Simulation summary

Calculations on AlB2-type uranium diboride with HSE (remark: in its own antiferromagnetic order) yield a magnetic moment per atom of 0.00 Bohr magnetons per atom. Calculations on Al2Fe3Si4 (Cmcm) with AM05 yield a magnetic moment per atom of 0.00 Bohr magnetons per atom. With vdW-DF3-opt2, we obtain for Heusler MnRu2Si (remark: in its own antiferromagnetic order) a magnetic moment per atom of 0.00 Bohr magnetons per atom. Calculations on osmium dioxide (P42/mnm) with revTPSS yield a magnetic moment per atom of 0.00 Bohr magnetons per atom. Calculations on MoCeO4Cl (Pc) with GGA-PBE yield a magnetic moment per atom of 0.14 Bohr magnetons per atom. Calculations on bcc iron with LAK yield a magnetic moment per atom of 2.76 Bohr magnetons per atom. In experiments on it, the saturation moment per atom is 2.2 μB (bcc). With r2SCAN+rVV10, we obtain for hexagonal copper(II) sulfide a magnetic moment per atom of 0.00 Bohr magnetons per atom. Calculations on barringerite (diiron phosphide) with HSEsol (remark: in its own antiferromagnetic order) yield a magnetic moment per atom of 0.00 Bohr magnetons per atom. When it is measured, the saturation moment per atom is 0.9567 μB (hexagonal Fe2P type, magnetisation). Calculations on siderite (iron carbonate) with r2SCAN+U (remark: in its own antiferromagnetic order) yield a magnetic moment per atom of 0.00 Bohr magnetons per atom. With revTPSS, we obtain for L12 Rh3Th a magnetic moment per atom of 0.00 Bohr magnetons per atom. Calculations on spinel Ti2LiO4 with GGA-PBEsol yield a magnetic moment per atom of 0.00 Bohr magnetons per atom. With PBE+D3, we obtain for zircon-type europium orthovanadate a magnetic moment per atom of 1.00 Bohr magnetons per atom. Calculations on europium oxysulfate (C2/c) with GGA-PBE yield a magnetic moment per atom of 1.33 Bohr magnetons per atom. Calculations on C15 LuRh2 (Fd-3m) with r²SCAN yield a magnetic moment per atom of 0.00 Bohr magnetons per atom. With rev-vdW-DF2, we obtain for Ni3MgC (Pm-3m) a magnetic moment per atom of 0.00 Bohr magnetons per atom. With AM05, we obtain for galaxite (manganese aluminate) (remark: in its own antiferromagnetic order) a magnetic moment per atom of 0.00 Bohr magnetons per atom. Calculations on berthierite (FeSb2S4) (Pnma) with BLYP (remark: it relaxed far from the starting structure; in its own antiferromagnetic order) yield a magnetic moment per atom of 0.00 Bohr magnetons per atom. With revPBE+D3, we obtain for ferroselite (iron diselenide) a magnetic moment per atom of 0.00 Bohr magnetons per atom. Calculations on In2Eu3P4 (Pnnm) with GGA-PBE yield a magnetic moment per atom of 2.32 Bohr magnetons per atom. With vdW-DF-cx, we obtain for AgYbGe (P-62m) a magnetic moment per atom of 0.00 Bohr magnetons per atom. With r2SCANh, we obtain for KFeO2 (Pbca) (remark: in its own antiferromagnetic order) a magnetic moment per atom of 0.00 Bohr magnetons per atom. Calculations on monoclinic molybdenum dioxide with SCAN yield a magnetic moment per atom of 0.00 Bohr magnetons per atom. Calculations on Ni2MnIn (Fm-3m) with B3LYP yield a magnetic moment per atom of 1.28 Bohr magnetons per atom. Experiment gives it a saturation moment per atom of 1.085 μB (low-temperature magnetization). With LDA, we obtain for LuCo3 (R-3m) a magnetic moment per atom of 0.31 Bohr magnetons per atom. With r2SCAN+rVV10, we obtain for manganese bismuth telluride (R-3m) (remark: in its own antiferromagnetic order) a magnetic moment per atom of 0.00 Bohr magnetons per atom. Calculations on EuKSiS4 (P21) with B3LYP yield a magnetic moment per atom of 0.86 Bohr magnetons per atom. Calculations on cubic Laves phase Co2Nb with vdW-DF-cx yield a magnetic moment per atom of 0.00 Bohr magnetons per atom. Calculations on YGa (Cmcm) with B3LYP yield a magnetic moment per atom of 0.00 Bohr magnetons per atom. Calculations on schreibersite (triiron phosphide) with GGA-PBE yield a magnetic moment per atom of 1.41 Bohr magnetons per atom. In experiments on it, the net moment is 1.38 μB/atom (extrapolated to 0 K, from the saturation magnetisation, on bulk and powder samples). With BLYP, we obtain for titanium dibromide (P-3m1) (remark: it relaxed far from the starting structure; in its own antiferromagnetic order) a magnetic moment per atom of 0.00 Bohr magnetons per atom. Calculations on rubidium iron molybdate (P-3m1) with optB88-vdW (remark: in its own antiferromagnetic order) yield a magnetic moment per atom of 0.00 Bohr magnetons per atom. Calculations on yttrium manganite (P63cm) with LDA (remark: in its own antiferromagnetic order) yield a magnetic moment per atom of 0.00 Bohr magnetons per atom. Measurements on YMnO3 (hexagonal, P63cm) find a saturation moment per atom of 0.04 μB (in a saturating field, average per Mn over oxygen-deficient strained film on Al2O3 with coexisting ferromagnetic and antiferromagnetic regions, SQUID magnetometry).